Ta3VSe10 (tantalum vanadium selenide) (space group Cm) by DFT (PBE) -> cell volume per atom 29 Å³/atom
intermetallic LuZr (space group Cm), under uniaxial strain of -2.4% in the [010] direction by PET-OMAD-S (machine-learned potential) -> cell volume per atom 24 Å³/atom
orthorhombic MgSiN2, under uniaxial strain of +1% in the [100] direction by DFT (PBEsol) -> cell volume per atom 11 Å³/atom
AlB2N3 (space group Cmcm), at a pressure of 2 GPa by rev-vdW-DF2 -> cell volume per atom 10 Å³/atom
intermetallic MgW (space group Cmmm), under biaxial strain of -3% in the (010) plane by DFT (PBEsol) -> cell volume per atom 16 Å³/atom [lab value: unstrained MgW (P2/c): volume 32.58 Å³/atom (diffraction)]
Cd3Se3O10 (space group P21) by PET-MAD-S 1.6 (machine-learned potential) -> cell volume per atom 14 Å³/atom [lab value: volume 14.24 Å³/atom (293 K, diffraction)]
Al4SbPS3 (space group P-6m2) by PET-OMAD-S (machine-learned potential) -> cell volume per atom 20 Å³/atom
ordered Sn0.5Si0.5O2 (space group Imm2) by MACE-MPA-0+D3(BJ) (machine-learned potential) -> cell volume per atom 21 Å³/atom
VTi3Si2Ge2 (space group Pm) by vdW-DF-cx -> cell volume per atom 15 Å³/atom
ordered Sn0.0625Ge0.1875Si0.75 (space group Cm) by PET-MAD-S 1.6 (machine-learned potential) -> cell volume per atom 21 Å³/atom
Bi3SbSeTe5 (space group Pm), under uniaxial strain of -0.8% in the [100] direction by PBE+D3(BJ) -> cell volume per atom 32 Å³/atom
InH2F (space group P4/mmm), -1.5% biaxial strain in the (001) plane by DFT (PBEsol) -> cell volume per atom 15 Å³/atom
intermetallic PdAu4Cu3Sn4 (space group C2/m), at a pressure of 6 GPa by r2SCAN meta-GGA -> cell volume per atom 17 Å³/atom
TaRuN2 (tantalum ruthenium nitride) (space group P3m1) by DFT-LDA -> cell volume per atom 12 Å³/atom
Ge3CoAs3 (space group P21) by DFT (PBE) -> cell volume per atom 19 Å³/atom
α-Sn (space group Fd-3m) by DFT-LDA -> cell volume per atom 34 Å³/atom [lab value: volume 34.19 Å³/atom (diffraction)]
LaAgSeTe (space group P21/c) by PBEsol+D3(BJ) -> cell volume per atom 25 Å³/atom
HfTiV4H8 (space group I-4), at 8 GPa by DFT (PBE) -> cell volume per atom 8 Å³/atom
Sr2HfNbO6 (strontium hafnium niobium oxide) (space group P4/mmm) by DFT (PBE) -> cell volume per atom 14 Å³/atom
HgSiNP (space group P3m1), under uniaxial strain of -1.5% in the [11-20] direction by rSCAN -> cell volume per atom 17 Å³/atom
intermetallic VHf (space group Pm-3m) by DFT (PBE) (remark: not the ground state) -> cell volume per atom 18 Å³/atom
2H graphite (C) by DFT-LDA -> cell volume per atom 9 Å³/atom [lab value: volume 8.82 Å³/atom (diffraction)]
intermetallic LiPd2Sn (space group Fm-3m) by r2SCAN meta-GGA -> cell volume per atom 16 Å³/atom [lab value: volume 15.36 Å³/atom (diffraction)]
Li2SnWTe6 (lithium tin tungsten telluride) (space group R3) by PET-OMat-S (machine-learned potential) -> cell volume per atom 32 Å³/atom
Be3ZnO4 (beryllium zinc oxide) (space group I-42m), under biaxial strain of +1% in the (001) plane by DFT (PBE) -> cell volume per atom 8 Å³/atom
V3Sb2 (vanadium antimonide) (space group R-3m) by r2SCAN meta-GGA -> cell volume per atom 18 Å³/atom
CrH2 (space group Fm-3m) by MACE-MPA-0 (machine-learned potential) (remark: not the ground state) -> cell volume per atom 6 Å³/atom
ordered Ge0.5Si0.5O2 (space group Cmmm), under uniaxial strain of +1.5% in the [100] direction by rigid-ion Morse (force field) -> cell volume per atom 9 Å³/atom
NaMg4Sc (space group F-43m), -1.2% uniaxial strain along [111] by SevenNet-0 (machine-learned potential) -> cell volume per atom 25 Å³/atom
ZnSiO3 (space group Ibam), starting from the Ibam structure by DFT-LDA -> cell volume per atom 14 Å³/atom [lab value: ZnSiO3 (C2/c): volume 11.05 Å³/atom (diffraction)]
ordered YAlGe0.75Si0.25 (space group Amm2), under biaxial strain of +2% in the (001) plane by DFT-LDA -> cell volume per atom 20 Å³/atom
intermetallic AgPd (space group P3m1) by PET-OMat-S (machine-learned potential) -> cell volume per atom 16 Å³/atom